formula & space group & case & method & remark & volume [Å³/atom] & experiment \\
\hline
CsZnAs & P-6m2 & - & DFT (LDA) & - & 28.7 & - \\
Rh3PtAl4 & Pmmm & at 1.5 GPa & r2SCAN+D3(BJ)+SOC & - & 13.2 & - \\
LaAg₃Al₂ & Cmmm & - & DFT (PBEsol) & - & 19.6 & LaAg3Al2 (P6/mmm): volume 20.21 Å³/atom (diffraction) \\
LaPtSn & P-6m2 & -1.2% biaxial strain in the (11-20) plane & DFT (PBEsol) & - & 23.8 & unstrained LaPtSn (Pnma): volume 23.63 Å³/atom (diffraction) \\
Ti₂Al & I4/mcm & - & PET-MAD-S 1.6 (machine-learned potential) & - & 17.0 & - \\
AuLi & P2₁3 & - & r2SCAN+SOC & - & 15.1 & - \\
TaVW₂ & P2/m & - & DFT (PBEsol) & - & 15.4 & - \\
Mg₂ZnSSeTe & C2 & - & MACE-MPA-0 (machine-learned potential) & - & 26.9 & - \\
Sn₄PbSe₅ & I4/m & 2 GPa & hybrid DFT (HSE06) & - & 26.6 & - \\
CaCu₄As₂ & R-3m & - & DFT (PBEsol) & - & 15.5 & - \\
SrTaN₂ & R-3m & - & HISS & - & 12.9 & - \\
SrLaFe & Cmcm & - & MACE-MPA-0 (machine-learned potential) & - & 34.1 & - \\
LaGa2Al2 & Fmmm & - & MACE-MPA-0 (machine-learned potential) & - & 20.3 & - \\
Sn₄SiGe₃ & R3m & - & DFT (LDA) & - & 26.9 & - \\
Rb₂LiIrCl₆ & I4/m & - & hybrid DFT (HSE06) & doubtful & 24.8 & - \\
Sr₂GeO₄ (strontium orthogermanate) & I4/mmm & +1% equibiaxial strain in (001) & PET-MAD-S 1.6 (machine-learned potential) & - & 13.2 & - \\
GaAlP₂ & Pmc2₁ & - & DFT (r2SCAN) & - & 20.4 & - \\
HfPt2Se5Te & Cm & - & r2SCAN+D3(BJ) & - & 24.2 & - \\
Cd₃Zn₂Se₂Te₃ & R3m & - & DFT (LDA) & - & 28.7 & - \\
AgZn₃InS₅ & P1 & 3 GPa & PET-OMat-S (machine-learned potential) & - & 21.1 & - \\
La₅YAu₄Cd₂ & I4mm & - & DFT (PBEsol) & - & 26.1 & - \\
Zr₃As₄ & I-43d & - & DFT (PBEsol) & - & 18.8 & - \\
Mg₂ZnC₃N₆ & C2/m & - & DFT (LDA) & - & 10.5 & - \\
WPt₂ & I4/mmm & - & r2SCAN-L & - & 15.8 & - \\
Ag₂In & Cm & - & DFT (r2SCAN) & - & 19.1 & - \\
SrAgO₂ & Cmmm & - & DFT (PBEsol) & - & 15.0 & - \\
HfTeH₂ & R3m & - & mBEEF & - & 13.5 & - \\
LiTiIrSi & F-43m & - & DFT (LDA) & - & 12.8 & - \\
CdSnAsBi & I212121 & - & DFT (r2SCAN) & - & 32.9 & - \\
SrCa2Cu & P4mm & - & DFT (r2SCAN) & - & 34.4 & - \\
γ-cesium lead triiodide & - & +1% equibiaxial strain in (001) & hybrid DFT (HSE06) & - & 48.0 & unstrained CsPbI3 (Pnma): volume 44.51 Å³/atom (295 K, diffraction) \\
Al₃As₂Sb & Imm2 & +4.5% equibiaxial strain in (010) & DFT (r2SCAN) & - & 26.7 & - \\